First-principles data

## La2Ge2VN5 (Cmc21), no spin
DFT (r2SCAN) results
formation energy per atom: -0.93 eV per atom

## CsCl-type ScIr
DFT (r2SCAN) results
formation energy per atom: -1.12 eV per atom
measured: formation enthalpy = -180 kJ/mol (give or take 0.031, by direct synthesis calorimetry)

## hafnium oxide (HfO) (P6̄2m), no spin
DFT (r2SCAN) results
formation energy per atom: -2.79 eV per atom

## ordered Mg₀.₇₅Cd₀.₂₅Te (P4̄3m)
r²SCAN+rVV10 results
formation energy per atom: -0.90 eV per atom

## GeV₃OS₄ (Pbam)
r²SCAN+rVV10 results
formation energy per atom: -1.14 eV per atom

## SmPtGeBr7 (C2/m)
r²SCAN+rVV10 results
formation energy per atom: -1.16 eV per atom

## MoIrAl3 (P-3m1)
DFT (r2SCAN) results
formation energy per atom: -0.57 eV per atom

## LiLa₂Cr₃O₆(CO₃)₂ (P1̄)
DFT (r2SCAN) results
formation energy per atom: -2.55 eV per atom

## GaC₃N₅ (P2/m)
r²SCAN+rVV10 results
formation energy per atom: -0.05 eV per atom

## calcium silver vanadium oxide (CaAgVO₄) (Cmcm), no spin
r²SCAN+U results
formation energy per atom: -2.35 eV per atom

## thallium yttrium gold sulfide (Tl₂YAuS₃) (C2/c)
r²SCAN+rVV10 results
formation energy per atom: -1.07 eV per atom

## scandium tungsten phosphide (ScWP₂) (P1), no spin
r²SCAN+rVV10 results
formation energy per atom: -0.99 eV per atom

## Nd-Fe-Ga compound Nd₆Fe₂Ga (Immm)
DFT (r2SCAN) results
formation energy per atom: -0.05 eV per atom

## copper manganese iron oxide (Cu₂MnFeO₄) (P1̄)
r²SCAN+U results
formation energy per atom: -1.38 eV per atom

## nickel palladium telluride (Ni₄Pd₆Te) (P4/mmm)
DFT (r2SCAN) results
formation energy per atom: -0.02 eV per atom

## barium magnesium oxide (Ba₃MgO₄) (Pmmm)
DFT (r2SCAN) results
formation energy per atom: -2.67 eV per atom

## Fe2AlVO6 (R3)
r²SCAN+U results
formation energy per atom: -2.30 eV per atom

## Ge2ON2 (Cc)
DFT (r2SCAN) results
formation energy per atom: -0.38 eV per atom

## niobium silicide (Nb₄Si₃) (C2/c)
DFT (r2SCAN) results
formation energy per atom: -0.68 eV per atom

## GaTi3O6 (P63/mcm)
r²SCAN+U results
formation energy per atom: -2.74 eV per atom

## Sb₂Po₂Se (R3̄m)
r²SCAN+rVV10 results
formation energy per atom: -0.14 eV per atom

## Ba-Cu-In-Bi compound Ba₄CuInBi₄ (P1̄), no spin
DFT (r2SCAN) results
formation energy per atom: -0.88 eV per atom

## Ba₆Ni₃Sc₂IrO₁₈ (P3m1)
r²SCAN+U results
formation energy per atom: -2.37 eV per atom

## hexagonal antiperovskite Ba₃BiN
r²SCAN+rVV10 results
formation energy per atom: -1.08 eV per atom